When Nb2C (space group P-3m1) (-3.6% axial strain along [0001] at fixed cross-section) is calculated with DFT (r2SCAN) (remark: without LO-TO splitting), the top optical phonon is 636 cm⁻¹.
When AgLaSrSe3 (space group Cmcm) is calculated with DFT (r2SCAN), the hole mass (harmonic mean over directions) is 0.760 m_e.
We ran DFT (LDA) on β-SrCN2 and found that its calculated band gap is 2.90 eV.
We ran r2SCAN+rVV10 on ZnCu2La2 (space group Immm) and found that its volume is 21.4 Å³ per atom.
When ordered Cd0.25Hg0.75Te0.25Se0.75 (space group Cm) is calculated with PET-OMat-S (machine-learned potential), the volume is 32.1 Å³ per atom.
We ran DFT (PBEsol) on Heusler GaFe2V (remark: without LO-TO splitting) and found that its top optical phonon is 305 cm⁻¹.
We ran optB86b-vdW on Ni6VTiSc4 (space group C2/m) (P = 15 GPa) and found that its density of states within about 0.4 eV of the Fermi level is 0.857 states/eV per atom.
When Mn4ZnS2Te3 (space group R3m) is calculated with DFT (r2SCAN), the volume is 27.3 Å³ per atom.
We ran DFT (r2SCAN) on ordered HgIn0.5Al0.5I2 (space group P1) (remark: without LO-TO splitting) and found that its top optical phonon is 337 cm⁻¹.
When Y2Se2S (space group P-1) is calculated with hybrid DFT (HSE06), the calculated band gap is 2.14 eV.
We ran DFT (r2SCAN) on WTaN (space group P31m) and found that its density is 16.40 g/cm³, its mean distance to the nearest neighbour is 2.087 Å, its lattice constant a is 5.202 Å, its lattice constant c is 4.909 Å and its mean distance from the W site to its 3 nearest neighbours is 2.093 Å.
When KAcSeTe (space group R3m) is calculated with DFT (PBEsol), the energy of formation is -1.61 eV per atom.
We ran OFR2 on PtAgMo (space group I4mm) (in the unit cell of MoRhPt) and found that its density of states within about 0.2 eV of the Fermi level is 0.510 states/eV per atom and its mean Fermi velocity is 5.639 10⁵ m/s.
When Al2Pt6B (space group Fm-3m) (in the unit cell of Rh6Al2B) is calculated with DFT (r2SCAN), the mean distance to the nearest neighbour is 2.172 Å and the mean distance from the Pt site to its first shell of neighbours is 2.004 Å.
When RhSrSi (space group P4/nmm) is calculated with DFT (PBEsol), the elastic constant C33 is 25.66 GPa, the elastic constant C44 is 25.20 GPa, the Poisson's ratio (Hill average) is 0.175, the longitudinal speed of sound in a polycrystal is 4.009 km/s, the transverse speed of sound in a polycrystal is 2.515 km/s and the elastic Debye temperature is 288.1 K.
When W2S3Te (space group P3m1) is calculated with r2SCAN+D3(BJ), the lowest optical phonon at the zone centre (negative if imaginary) is 24.90 cm⁻¹.
We ran DFT (PBEsol) on BeZnSi2As4 (space group I-4) (remark: doubtful) and found that its mean electronic relative permittivity is 11.93, its mean lattice thermal conductivity at 300 K is 34.52 W/(m K), its lattice thermal conductivity across the c axis at 300 K is 35.22 W/(m K), its lattice thermal conductivity along the c axis at 300 K is 33.11 W/(m K), its mean lattice thermal conductivity at 300 K with a single isotope of each element is 36.19 W/(m K) and its long-wavelength refractive index (mean over directions) is 3.454.
When GaAlNP (space group Pmn21) is calculated with PBEsol+D4, the energy of formation is -0.48 eV per atom.
We ran hybrid DFT (HSE06) on ordered Mg0.5Zn0.5Se (space group P-4m2) ((001) biaxial strain, ε = +1.5%) and found that its calculated smallest direct gap is 2.796 eV.
We ran DFT (r2SCAN) on Fe2CaBa3O9 (space group P-3m1) (remark: not the ground state) and found that its energy of formation is -2.35 eV per atom.
When WAl3 (space group P4/mmm) is calculated with HISS, the volume is 15.5 Å³ per atom.
We ran hybrid DFT (HSE06) on BiBaS3 (space group Imma) and found that its density of states within about 0.2 eV of the Fermi level is 0.294 states/eV per atom.
We ran optB86b-vdW on PdCo3GeSi3 (space group R3) and found that its calculated band gap is 0.00 eV.
We ran hybrid DFT (HSE06) on ordered Mg0.2Cd0.8O (space group I-4) (uniaxially strained by -1.5% along [001]) (remark: without LO-TO splitting) and found that its top optical phonon is 509 cm⁻¹.
We ran BEEF-vdW on Al3CuPtRu (space group Amm2) and found that its density of states within about 0.2 eV of the Fermi level is 0.506 states/eV per atom.
When Zn2GeO4 (space group Cmmm) is calculated with MACE-MPA-0 (machine-learned potential), the volume is 11.0 Å³ per atom. Experimentally, Zn2GeO4 (R-3) has a volume of 13.41 Å³/atom (diffraction).
When RuCo2Ag (space group P3m1) is calculated with PBEsol+DMFT, the calculated band gap is 0.00 eV.
When Pd3In (space group Pmm2) is calculated with DFT (PBEsol), the density of states within about 0.2 eV of the Fermi level is 0.534 states/eV per atom, the mean Fermi velocity is 3.934 10⁵ m/s, the shear modulus (Hill average) is 33.45 GPa, the Young's modulus (Hill average) is 94.08 GPa, the Drude plasma energy (mean over directions) is 4.165 eV and the resistivity times mean free path, ρλ (mean over directions) is 14.68 10⁻¹⁶ Ω m².
We ran DFT (PBEsol) on Ba4CaSe5 (space group R-3m) (+3.38% shear strain between [0001] and [1-100]) and found that its lowest optical phonon at the zone centre (negative if imaginary) is 39.74 cm⁻¹, its mean electronic relative permittivity is 5.637 and its long-wavelength refractive index (mean over directions) is 2.374.
We ran PET-OMat-S (machine-learned potential) on ordered Si0.5Ge0.125Sn0.375 (space group P2) and found that its energy of formation is 0.14 eV per atom.
We ran DFT (r2SCAN) on K3NaSe2 (space group P-4m2) and found that its volume is 35.0 Å³ per atom.
When TiTa2Si3C6 (space group P3m1) (+1.2% shear deformation between [0001] and [11-20]) is calculated with DFT (PBEsol) (remark: without LO-TO splitting), the top optical phonon is 769 cm⁻¹.